First-principles data

DFT-PBEsol gives a substitutional Hg impurity at the Al site in Al1 Cu1 Ge1 Se4 in I-4, #82 (1-in-5 replacement) a calculated largest energy gap near the Fermi level of 0.884 eV and a calculated electronic gap between occupied and empty levels of 0.000 eV. Experiment gives undoped Al1 Cu1 Ge1 Se4 (tetragonal) a band gap of 2.25 eV.
DFT-r2SCAN predicts that the (010) surface of TiPdSi2 in Pmc21 (4.8 Å film) has an electron affinity of 4.48 eV.
DFT (LDA) gives Pt1 S2 Se2 Sn1 in P2/m, #10 (remark: doubtful: it includes the strain energy of another functional's geometry) an enthalpy of formation of -0.47 eV/atom.
non-SCC DFTB (tight binding) predicts that α-cristobalite silicon(IV) oxide in P4_12_12, #92 has a volume of 13.5 Å^3/atom. When it is measured, the volume is 14.11 Å³/atom (10 K, diffraction).
DFT-PBEsol gives the C2 Nb1 Si1(11-20) surface in R3m, #160 (thickness t = 6.4 Å) an IP of 4.16 eV.
PW91 predicts that the (001) surface of B20 NiSi in P213 (11.3 Å film) has a DOS within ~0.2 eV of EF of 0.368 states/eV per atom.
PET-OMAD-S (machine-learned potential) gives Al2 Si2 Sr1 in P-3m1, #164 an enthalpy of formation of -0.30 eV/atom.
PBE+D3(BJ) predicts that an isolated sheet of S1 Se1 W1 in R3m, #160 (1-layer-thick film) (remark: doubtful) has an effective mass of electrons of 0.65 m0.
HSE06@PBE gives an isolated sheet of ordered Sb2S0.5Se1.5Te in Cm, #8 (1-layer-thick film) (remark: doubtful) an electron affinity of 4.67 eV.
PBE+D3 gives the As3 B2 Ga1(100) surface in Imm2, #44 (thickness t = 7.2 Å) an electron affinity of 4.57 eV.
DFT-PBE predicts that the (001) surface of FeCo4 in Immm (12.6 Å film) has a DOS within ~0.2 eV of EF of 1.048 states/eV per atom, a near-EF spin polarization of -71.46 % and a highest spin moment of any atom of 2.627 μ_B.
MEAM (force field) gives the (100) surface of CoFe in Cmmm (4.2 Å film) a surface energy γ of 2.48 J/m².
r2SCAN+rVV10 gives the Ni1 Sn1(001) surface in Pnma, #62 (thickness t = 8.7 Å) a work function Φ of 4.39 eV.
DFT-PBEsol gives a substitutional Al impurity at the Si site (site 1 of 3) in ordered Ge1.5Si1.5N4 in Pm, #6 (1-in-6 replacement) (remark: doubtful) a M_tot per cell of 0.020 μ_B and a highest spin moment of any atom of 0.003 μ_B.
DFT-PBE predicts that a neutral Mg vacancy in Mg2SSe in R-3m (28-atom cell, from the pure elements) has a formation energy E_f of 4.18 eV.
DFT-PBEsol predicts that a neutral Ti vacancy in Nb1 Si4 Ti1 in Amm2, #38 (30 atoms per supercell) has a DOS within ~0.4 eV of EF of 0.319 states/eV per atom.